DFT results

Q: What does PET-OMat-S (machine-learned potential) give for antifluorite potassium telluride (at 4.5 GPa)?
A: The atomic volume is 37.6 Å³/atom.
In the lab, K2Te (Fm-3m) at ambient pressure shows a volume of 46.50 Å³/atom (diffraction).

Q: What does PET-MAD-S 1.6+D3(BJ) (machine-learned potential) give for 2H-SnS2 (P-3m1)?
A: The atomic volume is 22.9 Å³/atom.

Task: estimate the DFT (r2SCAN) result for bcc potassium (-2% uniaxial deformation along [110]).
Answer: atomic volume 77.0 Å³/atom
Measurements on unstrained K (Im-3m) find a volume of 72.23 Å³/atom (78 K, diffraction).

Task: estimate the DFT (r2SCAN) result for rock-salt zirconium carbide.
Answer: atomic volume 13.1 Å³/atom
As measured, it has a volume of 12.98 Å³/atom (298 K, diffraction).

Q: What does PET-OMAD-S (machine-learned potential) give for Cd3HgS4 (Cm)?
A: The atomic volume is 24.9 Å³/atom.

Task: estimate the optB88-vdW result for Hf2ZrC3 (#139).
Answer: atomic volume 12.8 Å³/atom

Task: estimate the DFT (PBEsol) result for ScAl2N3 (#119) (-1% uniaxial deformation along [110]).
Answer: atomic volume 11.6 Å³/atom

Task: estimate the DFT (LDA) result for cristobalite-like boron phosphate (under biaxial strain of +0.5% in the (001) plane).
Answer: atomic volume 10.2 Å³/atom
Experimentally, unstrained BPO4 (I-4) has a volume of 10.38 Å³/atom (diffraction).

Task: estimate the PET-MAD-S 1.6 (machine-learned potential) result for KMgAs (#129).
Answer: atomic volume 26.8 Å³/atom

Q: What does DFT (r2SCAN) give for ZrMo2 Laves phase?
A: The atomic volume is 18.3 Å³/atom.
Experimentally, ZrMo2 (Fd-3m) has a volume of 18.36 Å³/atom (diffraction).

Task: estimate the WC result for strontium nitride bromide (Sr2NBr) (#166).
Answer: atomic volume 23.9 Å³/atom
Experimentally, it has a volume of 24.37 Å³/atom (diffraction).

Task: estimate the DFT (PBE) result for tetragonal lanthanum dicarbide (#139).
Answer: atomic volume 17.1 Å³/atom
As measured, it has a volume of 16.95 Å³/atom (diffraction).